crystal  symmetry  case  functional  remark  result  measured
SnEr2S5  Imm2  -  HSE  4f levels left out  theoretical direct band gap 2.53 eV  -
CuSbI  R-3m  -  optB88-vdW  -  theoretical direct band gap 0.97 eV  -
MgZnSb4  Pc  -  HSE  -  theoretical direct band gap 1.50 eV  -
ZnBa$_2$N$_2$  I4/mmm, No. 139  -  HSE  -  theoretical direct band gap 1.34 eV  -
L-antimony(III) oxide fluoride  -  -  HSE  -  theoretical direct band gap 4.67 eV; theoretical band gap including spin-orbit coupling 4.40 eV; density 4.83 g/cm3; ΔE vs. competing phases -8 meV per atom  -
Hf3TeSe5  P31m  -  HSE  -  theoretical direct band gap 1.87 eV  -
AlAsO$_4$ (aluminum orthoarsenate)  Cmmm, No. 65  -  HSEsol  -  theoretical direct band gap 3.86 eV; density 5.26 g/cm3; ΔE vs. competing phases -87 meV per atom  AlAsO4 (trigonal, P3121): density = 3.25 g/cm³ (298 K)
Ag$_3$Mg$_4$NaSb$_4$  P$\bar{4}$3m, No. 215  -  HSE  -  theoretical direct band gap 0.50 eV  -
BaSiBr  I$\bar{4}$, No. 82  -  r²SCAN  -  theoretical direct band gap 1.22 eV  -
VCu$_2$LiS$_4$  P$\bar{4}$2m, No. 111  -  HSE  -  theoretical direct band gap 2.10 eV; density 2.94 g/cm3; ΔE vs. competing phases 13 meV per atom  -
Si2S  P63/mmc  -  HSE06+D3  -  theoretical direct band gap 0.08 eV; density 2.29 g/cm3; ΔE vs. competing phases 444 meV per atom  -
Al$_2$Zn$_3$Ge$_3$P$_8$  P$\bar{4}$, No. 81  -  HSE  -  theoretical direct band gap 1.94 eV  -
CdCu$_2$GeTe$_2$S$_2$  C2, No. 5  -  HSE  -  theoretical direct band gap 1.05 eV; theoretical band gap including spin-orbit coupling 0.96 eV  -
Al$_2$KRbO$_4$  Pbca, No. 61  -  HSE  -  theoretical direct band gap 5.82 eV  -
(NO)(PF6)  Pa-3  -  HSE  -  theoretical direct band gap 4.70 eV  -
Si$_3$As  C2/m, No. 12  -  r²SCAN0  -  theoretical direct band gap 1.64 eV; density 3.04 g/cm3; ΔE vs. competing phases 37 meV per atom  -
InYN$_2$  R$\bar{3}$m, No. 166  -  HSE  -  theoretical direct band gap 3.00 eV; theoretical band gap including spin-orbit coupling 2.74 eV  -
Zn$_2$GeTe$_4$  I$\bar{4}$, No. 82  -  HSE  -  theoretical direct band gap 1.18 eV  -
BaRe$_2$O$_8$ (barium perrhenate)  P$\bar{3}$, No. 147  -  HSE  -  theoretical direct band gap 5.96 eV  -
Nb$_3$Al$_5$O$_{12}$  P$\bar{3}$c1, No. 165  -  HSE  -  theoretical direct band gap 2.67 eV; theoretical band gap including spin-orbit coupling 2.57 eV  -
TiCu$_4$TeSe$_3$  R3m, No. 160  -  r²SCANh  -  theoretical direct band gap 0.78 eV; density 5.95 g/cm3; ΔE vs. competing phases 16 meV per atom  -
TiGaHgLaO$_6$  Pc, No. 7  -  r²SCANh  -  theoretical direct band gap 2.93 eV; theoretical band gap including spin-orbit coupling 2.91 eV; density 7.96 g/cm3; ΔE vs. competing phases 69 meV per atom  -
SnHfO$_3$  R$\bar{3}$c, No. 167  NM calculation  HSE  -  theoretical direct band gap 2.92 eV; density 8.40 g/cm3  -
AlGa$_2$ZnLaP$_4$O  P6$_3$mc, No. 186  -  GGA-PBEsol  -  theoretical direct band gap 1.28 eV  -
Tl3AsTe3  P213  -  HSE  -  theoretical direct band gap 1.14 eV  -
PbBi2Po4  R-3m  -  HSE06+D3  -  theoretical direct band gap 0.17 eV; density 10.05 g/cm3; ΔE vs. competing phases 1 meV per atom  -
InCu$_2$SbS$_4$  Cm, No. 8  -  HSE  -  theoretical direct band gap 1.49 eV  -
BiScO$_3$ (bismuth scandium oxide)  Pna2$_1$, No. 33  -  HSE  -  theoretical direct band gap 4.35 eV; density 7.43 g/cm3; ΔE vs. competing phases 46 meV per atom  -
Be$_5$Se$_4$S  I$\bar{4}$, No. 82  -  HSE  -  theoretical direct band gap 4.07 eV  -
CaGeTe2  Pmn21  -  HSE  -  theoretical direct band gap 1.40 eV; theoretical band gap including spin-orbit coupling 1.20 eV  -
YPtSb  F-43m  -  HSE  -  theoretical direct band gap 0.79 eV  band gap = 0.16 eV (high-temperature resistivity)
Ag$_3$AsSe$_4$  I$\bar{4}$2m, No. 121  -  HSE  -  theoretical direct band gap 0.62 eV; theoretical band gap including spin-orbit coupling 0.53 eV  -